crystal & symmetry & experiment & theory & remark & result \\
\hline
cubic AlSb & - & formation enthalpy -50.2 kJ/mol (zincblende, 300 K) & vdW-DF2 & - & ΔE_f -0.35 eV per atom \\
CTGS (Ca3Ga3TaSi2O14) & - & C11 156.3 GPa (impedance and pulse-echo), C12 74.6 GPa (296 K, at constant electric field), C44 39.02 GPa (4.2 K, ultrasonic pulse-echo) & DFT (r2SCAN) & - & polycrystalline shear modulus G 40.7 GPa; effective isotropic Young modulus Y 109 GPa; Poisson's ratio of a randomly oriented polycrystal 0.339; elastic stiffness constant C11 161 GPa; elastic stiffness constant C12 78.8 GPa; elastic stiffness constant C44 32.6 GPa \\
C15 TaV2 & - & - & RPBE & - & m_spin(Ta) 0.00 Bohr magnetons; m_spin(V) 0.00 Bohr magnetons \\
Sr2CuO2Br2 & I4/mmm & volume 19.50 Å³/atom (diffraction) & HSEsol & - & atomic volume 19.5 Å³/atom \\
wurtzite ZnO & P63mc & electronic permittivity 3.72 (wurtzite, low temperature) & DFT (r2SCAN) & - & high-frequency dielectric constant 4.37 \\
spinel CdCr2S4 & Fd-3m & refractive index 2.84 (spinel, at 10000 nm, 298 K, ellipsometry) & PBE0 & of the electrons alone, at long wavelengths & refractive index (RI) 2.68; Δn 0.000 \\
CrB-type HfPt & - & formation enthalpy -226 kJ/mol (experimental value quoted from Gachon et al.) & r2SCAN, corrected for spin-orbit coupling & - & ΔE_f -1.22 eV per atom \\
sulvanite (Cu3VS4) & - & - & r2SCAN+D4 & - & ΔE_f -0.70 eV per atom \\
rock-salt NaF & Fm-3m & formation enthalpy -575.4 kJ/mol (298 K) & hybrid DFT (HSE06) & - & ΔE_f -2.82 eV per atom \\
triclinic CuWO4 & P-1 & ordered moment 0.67 μB (for Cu) & revPBE & it relaxed far from the starting structure & m_spin(Cu) 0.57 Bohr magnetons \\
Cs2ZnGe3Se8 & P2_12_12_1 & - & DFT (r2SCAN) & - & E_coh 3.25 eV per atom \\
tetragonal Na3PS4 & P-421c & band gap 4.05 eV (powder, UV-vis diffuse reflectance) & hybrid DFT (HSE06) & - & calculated band-gap energy 3.44 eV \\
delafossite LaCuO2 & R-3m & - & BLYP & - & calculated band-gap energy 2.67 eV \\
Th3P4-type Hf3N4 & - & bulk modulus 227 GPa (cubic (c-Hf3N4)) & revPBE & - & bulk modulus K 185 GPa \\
triclinic Ag2Mo2O7 & - & - & DFT (PBEsol) & - & ΔE_f -1.46 eV per atom \\
TaMn2 Laves phase & - & - & HSE06+D3 & - & m_spin(Ta) 0.12 Bohr magnetons; m_spin(Mn) 3.74 Bohr magnetons \\
FeAl2O4 spinel & - & - & LAK & - & m_spin(Fe) 3.30 Bohr magnetons \\
Tl3VS4 & I-43m & band gap 1.76 eV (cubic, photoconductivity) & B3LYP & - & calculated band-gap energy 3.26 eV \\
Cs2HfF6 & P-3m1 & volume 19.65 Å³/atom (diffraction) & B3LYP & - & atomic volume 21.2 Å³/atom \\
orthorhombic FeSi2 & - & - & r2SCAN+rVV10 & - & net magnetization 0.00 Bohr magnetons per atom \\
orthorhombic PbHfO3 & Pbam & a = 5.84, b = 11.7, c = 8.19 Å (single crystal, 295 K, single-crystal X-ray diffraction, on the paper's own axes) & hybrid DFT (HSE06) & - & a-axis length 5.885 Å; b 11.737 Å; unit cell dimension c 8.194 Å \\
Heusler Pd2TiIn & - & - & DFT (LDA) & - & m_spin(Ti) 0.00 Bohr magnetons \\
Na2WO4 & Fd-3m & volume 13.59 Å³/atom (298 K, diffraction) & optB86b-vdW & - & atomic volume 13.6 Å³/atom \\
La4Cu6MnS10 & P-1 & volume 19.36 Å³/atom (diffraction) & hybrid DFT (HSE06) & - & atomic volume 19.5 Å³/atom \\
potassium red bronze (KMo3O9) & - & - & r2SCAN+D3 & - & a-axis length 14.253 Å; b 7.655 Å; unit cell dimension c 6.371 Å; β 92.43 ° \\
half-Heusler TiCoSb & F-43m & - & vdW-DF2 & - & atomic volume 18.3 Å³/atom \\
rutile SnO2 & P4_2/mnm & highest zone-centre phonon 773 cm⁻¹ (rutile (cassiterite), Raman) & PET-MAD, harmonic, on a structure that the potential relaxed and DFT didn't & without LO-TO splitting & highest optical phonon frequency at Γ 759 cm^-1 \\
K3Ta2AsSe11 & Cc & - & HSE06+D3 & - & ΔE_f -0.82 eV per atom \\
CsOH & Cmc2_1 & CsOH (Cmcm): formation enthalpy -406.7 kJ/mol (298 K) & BEEF-vdW & - & ΔE_f -1.31 eV per atom \\
Heusler Rh2CuSn & Fm-3m & - & MACE-MPA-0 (a learned potential that was trained on PBE), at its own relaxed structure and not DFT's & - & ΔE_f -0.36 eV per atom \\
Sc5Sn3 & P6_3/mcm & a = 8.35, c = 6.055 Å (diffraction) & DFT (PBEsol) & - & a-axis length 8.347 Å; unit cell dimension c 6.007 Å \\
In2Te3 & Imm2 & In2Te3 (F-43m): volume 35.18 Å³/atom (diffraction) & revPBE+D3 & - & atomic volume 34.5 Å³/atom \\